According to PBE0@PBE, AlBP2 (space group R3m) (-1.5% biaxial strain in the (11-20) plane) has a calculated energy gap of 1.6 eV.
According to GGA-PBEsol, ordered Cd0.5Mg0.5S (space group R3m, rhombohedral) has a ρ_calc of 3.526 g/cm^3, an average nearest-neighbour interatomic distance of 2.466 Å, an a-axis length of 4.066 Å, a unit-cell edge length c of 19.82 Å and an average Mg-site bond length (4 nearest neighbors) of 2.457 Å.
According to PET-OMAD-S (machine-learned potential), niobium arsenide (NbAs) (space group I41md, tetragonal) has an isotropic shear modulus μ (Hill approximation) of 75.47 GPa, an isotropic Young's modulus in the Voigt–Reuss–Hill (VRH) scheme of 194.8 GPa, an elastic stiffness c11 of 242.3 GPa, an elastic stiffness c12 of 146.3 GPa, an elastic stiffness c13 of 110.3 GPa and an elastic stiffness c33 of 195.9 GPa.
At the GGA-PBE level, BrCsO3 (space group R3m, rhombohedral) shows a heat of formation of -0.6 eV/atom. Experiment gives it a formation enthalpy of -374.5 kJ/mol, or -0.7763 eV/atom (single crystal, 298 K).
At the PET-MAD-S 1.6 (machine-learned potential) level, IrNbPtRu (space group P4mm, tetragonal) shows an atomic volume of 15 Å^3/atom.
At the HSE06@PBE level, ordered Sr0.5Ca0.5S (space group P4/mmm, tetragonal) shows a calculated energy gap of 3.5 eV.
At the r²SCAN level, lanthanum monotelluride (LaTe) (space group P63/mmc, hexagonal) (remark: doubtful) shows a D(E) averaged from about 0.2 eV below to about 0.2 eV above EF of 0.707 states/eV per atom.
At the LDA level, tetragonal yttrium dicarbide (shear strain of +0.75% between the [001] and [100] directions) shows a D(E) averaged from about 0.2 eV below to about 0.2 eV above EF of 0.245 states/eV per atom, an avg. Fermi velocity vF of 9.769 10⁵ m/s, a strain-induced change in total energy of -0.004 meV per atom and a τ of -0.002 GPa.
At the GGA-PBEsol level, N2Sr2Zn (space group I4/mmm, tetragonal) ((001) plane strained biaxially by +0.75%) shows a lowest zone-centre optic mode frequency (negative when imaginary) of 110.4 cm-1, a directionally averaged lattice thermal conductivity κL at 300 K of 5.704 W m-1 K-1, a phonon thermal conductivity perpendicular to the c-axis at 300 K of 5.094 W m-1 K-1, a c-axis lattice thermal conductivity at 300 K of 6.924 W m-1 K-1 and an isotropic average of the lattice thermal conductivity tensor at 300 K in the absence of isotopic disorder of 5.815 W m-1 K-1.
At the GW (G0W0 from PBE) level, ordered In0.75Al0.25P (space group P3m1, trigonal) shows a calculated energy gap of 1.8 eV. Experiment gives In0.75Al0.25P (alloy, P63mc) a band gap of 2.05 eV (nanostructure, 300 K, cathodoluminescence).
At the optB88-vdW level, half-Heusler GePdTi shows a bulk elastic modulus of 131 GPa.
According to GGA-PBEsol, Ti3Al (space group P63/mmc) has an a-axis length of 5.682 Å, a unit-cell edge length c of 4.605 Å, a ρ_calc of 4.401 g/cm^3, an average nearest-neighbour interatomic distance of 2.796 Å and an average nearest-neighbor distance around Al (CN = 12) of 2.826 Å. When it is measured, a = 5.782, c = 4.629 Å (α2, D0_19) and the density is 4.2 g/cm³.
At the GGA-PBEsol level, MgTe3Zn2 (space group I-4m2, tetragonal) shows a ρ_calc of 5.010 g/cm^3, an average nearest-neighbour interatomic distance of 2.663 Å, an a-axis length of 4.368 Å, a unit-cell edge length c of 18.68 Å and an average Zn-site bond length (4 nearest neighbors) of 2.642 Å.
According to SevenNet-0 (machine-learned potential), platinum (Pt) (at p = 20 GPa) has an atomic volume of 15 Å^3/atom. In experiments on Pt (Fm-3m) at ambient pressure, the volume is 15.08 Å³/atom (diffraction).
According to PW91, CHfNNb (space group P3m1, trigonal) has an atomic volume of 12 Å^3/atom.
At the RPBE level, L12 Cu3Pt shows a D(E) averaged from about 0.2 eV below to about 0.2 eV above EF of 0.394 states/eV per atom and an avg. Fermi velocity vF of 5.796 10⁵ m/s.